- beta-gallia [C2/m]: HSE12 calculated widest gap near the Fermi level 4.803 eV, calculated gap between filled and empty levels 4.803 eV [measured: band gap 4.56 eV (monoclinic beta, ceramic, UV-vis absorption)]
- uranium trialuminide (111) surface [Pm-3m], 9.7 Å film: MS-PBEl (remark: not the ground state; doubtful: it includes the strain energy of another functional's geometry) surface energy 1.62 J/m²
- Ti [C2/m], Sc substituting for Ti (site 1 of 2), 1 in 36: r2SCAN+SOC density of states within about 0.4 eV of the Fermi level 1.272 states/eV per atom
- UO2Br [Cmcm]: r2SCAN+D3(BJ) volume 20.8 Å³ per atom [measured: volume 20.63 Å³/atom (diffraction)]
- SrAuP (100) surface [I4_1md], 10.7 Å film: MACE-MPA-0 (machine-learned potential) surface energy 0.82 J/m²
- LaY2In3 [P4/mmm], Al substituting for In (14-fold site), 1 in 12: DFT-r2SCAN lattice constant a 3.792 Å, lattice constant c 11.53 Å, mean distance from the doped site to its 14 nearest neighbours 3.440 Å, change in volume per atom -0.882 %
- Pd2Ni (001) surface [I4/mmm], 10.9 Å film: DFT-PBEsol density of states within about 0.2 eV of the Fermi level 1.483 states/eV per atom, spin polarisation near the Fermi level -69.74 %, largest spin moment on one atom 0.922 μB
- PtAl4Si [P4/mmm], Cu_Si, 1 in 4: DFT-HSE06 density of states within about 0.4 eV of the Fermi level 0.212 states/eV per atom
- AgAuCuSn (010) surface [P2_1/m], 9.0 Å film: DFT-r2SCAN surface energy 0.85 J/m²
- CsAcS2 [R-3m], (11-20) surface, 11.1 Å film: r2SCAN+rVV10 surface energy 0.74 J/m²
- YCuAs2 (100) surface [I4/mmm], 5.8 Å film: SevenNet-l3i5 (machine-learned potential) surface energy 0.89 J/m²
- CrPt2Ni [P4/mmm], W substituting for Cr, 25% W: PBEsol+DMFT largest lasting moment of a d shell in the paramagnet 3.721 μB, largest instantaneous moment of a d shell 3.916 μB